DFT results

When 3C-SiC in F-43m is calculated with RPBE, the ΔE relative to P63mc (form 1) is 0.31 meV/atom.

We ran HSE06@PBE on HAlO2 in Pmn21 and found that its theoretical minimum vertical band gap is 7.979 eV.

We ran LDA on CaF2 in Fm-3m (at 20 GPa) and found that its directionally averaged hole effective mass (harmonic mean) is 1.550 m0.

When cubic Li2S (+1.2% biaxial strain in the (111) plane) is calculated with GW (G0W0 from PBE), the theoretical electronic band gap is 5.0 eV.

When zinc-blende ZnS (-1.5% uniaxial strain along [111]) is calculated with PBEsol (remark: doubtful), the σ (uniaxial, tension positive) is -1.961 GPa.

When rutile SnO2 in P42/mnm is calculated with CHGNet 0.3.0 (machine-learned potential), the V/N is 13 Å³/atom. In experiments on SnO2 (P42/mnm), the volume is 11.92 Å³/atom (diffraction).

When rock-salt PbSe in Fm-3m (-0.5% biaxial strain in the (111) plane) is calculated with PBE0, the theoretical electronic band gap is 1.3 eV. Experiment gives unstrained PbSe (halite, Fm-3m) a band gap of 0.27 eV.

When BeH2 in P42/mnm is calculated with LDA (remark: without LO-TO splitting), the highest Γ-point phonon frequency is 1771 cm^-1.

We ran PET-OMat-S (machine-learned potential) on Zr2CP in P-3m1 (remark: without LO-TO splitting) and found that its highest Γ-point phonon frequency is 498 cm^-1.

When B2PN in Cm is calculated with PBEsol (remark: doubtful), the average high-frequency dielectric constant is 8.403 and the directionally averaged long-wavelength refractive index is 2.899.

We ran MACE-MPA-0 (machine-learned potential) on TiRhAl2 in P4/mmm and found that its lowest optical phonon frequency at Γ (imaginary shown as negative) is 85.24 cm^-1.

When TaTiAl6 in Cmmm is calculated with PBEsol, the formation enthalpy is -0.4 eV atom⁻¹.

We ran PBEsol on NiSb in P63/mmc (on the lattice of NiAs) and found that its mean NN distance is 2.418 Å and its mean distance between the antimony site and the 6 closest atoms is 2.418 Å.

We ran PBE on sphalerite ZnSe and found that its B_0 is 57 GPa. As measured, it has a bulk modulus of 62 GPa (zincblende, ultrasonic).

When NbAs in P-6m2 is calculated with PBEsol, the DOS near E_F (about ±0.2 eV) is 0.200 states/eV per atom, the mean magnitude of the group velocity on the Fermi surface is 3.334 10⁵ m/s, the Voigt–Reuss–Hill shear modulus is 107.1 GPa, the VRH Young's modulus is 266.8 GPa, the single-crystal elastic constant C11 is 244.1 GPa and the single-crystal elastic constant C12 is 100.2 GPa.

When O3-NaRhO2 in R-3m (-4.5% biaxial strain in the (0001) plane, other dimensions held) is calculated with PBEsol, the directionally averaged hole effective mass (harmonic mean) is 2.837 m0, the energy relative to the unstrained structure is 56.90 meV/atom and the mean in-plane normal stress in the tension-positive convention is -20.19 GPa.

When Ti2NbTaN4 in Cmmm is calculated with PET-MAD-S 1.6 (machine-learned potential), the V/N is 10 Å³/atom.

We ran PET-OMat-S+D3(BJ) (machine-learned potential) on MgB2C2 in P-3m1 and found that its V/N is 7 Å³/atom.

We ran PBEsol on TiTaCu2 in Pmmm and found that its DOS near E_F (about ±0.2 eV) is 0.937 states/eV per atom, its mean magnitude of the group velocity on the Fermi surface is 4.015 10⁵ m/s, its Voigt–Reuss–Hill shear modulus is 54.30 GPa, its VRH Young's modulus is 147.0 GPa, its ħω_p (directional average) is 6.202 eV and its bulk resistivity × MFP, directional mean is 6.543 10⁻¹⁶ Ω m².

We ran PBEsol on HfSiC2 in P3m1 (at 6 GPa) and found that its relative change in volume ΔV/V_0 is -3.215 %.

When ordered Ge0.25Si0.75 in P3m1 (-1.5% uniaxial strain along [0001], other dimensions held) is calculated with SCAN, the electron band mass is 0.28 m0.

We ran PBEsol on RuCoSi2 in P4/mmm and found that its Debye temperature (elastic) is 502.1 K.

When NaMgAs in P4/nmm is calculated with PET-OMat-S (machine-learned potential), the V/N is 23 Å³/atom. In the lab, it shows a volume of 23.18 Å³/atom (diffraction).

When CuPt-ordered In0.5Ga0.5P is calculated with HSE06@PBE, the theoretical minimum vertical band gap is 1.444 eV. In experiments on it, the band gap is 1.8 eV (CuPt-ordered, 298 K, spontaneously ordered sample, approximate value).

We ran PBEsol on CoRuAl2 in P4/mmm (2 + 2 superlattice) and found that its formation enthalpy is -0.6 eV atom⁻¹.

We ran PBEsol on CsCl-type OsSi and found that its volumetric mass density is 14.35 g/cm^3, its mean NN distance is 2.541 Å, its unit-cell parameter a is 2.935 Å and its mean distance between the osmium site and the 8 closest atoms is 2.541 Å. In the lab, it shows a density of 13.98 g/cm³ (CsCl type) and a = 2.963 Å (CsCl type).

When TaGe in P63/mmc is calculated with PBEsol, the resistivity–mean free path product in the basal plane is 13.34 10⁻¹⁶ Ω m² and the ρ_0λ along c is 8.264 10⁻¹⁶ Ω m².

When InPd2Sb in P-6m2 is calculated with PET-MAD-S 1.6 (machine-learned potential), the B_0 is 101 GPa.

We ran PET-OMAD-S (machine-learned potential) on InAl2P2N in I-4m2 and found that its V/N is 18 Å³/atom.

We ran vdW-DF-C09 on calcite (CaCO3) and found that its theoretical electronic band gap is 5.0 eV.

We ran LDA on Cs2SeCl6 in Fm-3m and found that its V/N is 26 Å³/atom. In experiments on it, the volume is 30.00 Å³/atom (diffraction).

When ScYAl2N4 in P4mm is calculated with MACE-MPA-0+D3(BJ) (machine-learned potential), the V/N is 11 Å³/atom.